When a (001)-oriented GaMnSi surface (space group I4/mmm, no. 139) (9.2 Å thick film) is calculated with DFT-HSE06, the calculated bandgap energy is 0.00 eV.
We ran r2SCAN+SOC on a (11-20)-oriented Bi2AsS surface (space group R-3m, no. 166) (4.0 Å thick film) and found that its calculated bandgap energy is 0.00 eV.
When a sheet of Sn2O3 (space group R-3) (1 layer) is calculated with DFT-HSE06, the calculated bandgap energy is 3.98 eV.
We ran HSE12 on a sheet of SiP (space group R3m, no. 160) (layer count 2) and found that its calculated bandgap energy is 1.89 eV. Measurements on bulk SiP (Cmc21) find a band gap of 1.71 eV.
We ran HSEsol on a (110)-oriented ZnPd2Sc3 surface (space group P4/mmm, no. 123) (7.0 Å thick film) and found that its calculated bandgap energy is 0.00 eV.
When a (11-20)-oriented YLiPo2 surface (space group R-3m, no. 166) (13.1 Å thick film) is calculated with r2SCAN+SOC, the calculated bandgap energy is 0.86 eV.
When the (001) surface of IrNi2 (space group I4/mmm) (5.1 Å film) is calculated with DFT-r2SCAN, the calculated bandgap energy is 0.00 eV.
When In3Y2Ce (space group P4/mmm, no. 123) is calculated with DFT-r2SCAN, the calculated bandgap energy is 0.00 eV.
We ran HSEsol on a sheet of Pt2Hf3Se10 (space group C2/m, no. 12) (layer count 2) and found that its calculated bandgap energy is 1.21 eV.
When a (100)-oriented InCuHf2 surface (space group I4/mmm, no. 139) (11.0 Å thick film) is calculated with DFT-HSE06, the calculated bandgap energy is 0.00 eV.
When AlInBaTe4 (space group P4/nbm, no. 125) is calculated with HISS+SOC, the calculated bandgap energy is 1.62 eV.
When a (100)-oriented Al2Pt2Ba surface (space group P4/nmm, no. 129) (8.9 Å thick film) is calculated with PBEsol+SOC, the calculated bandgap energy is 0.00 eV.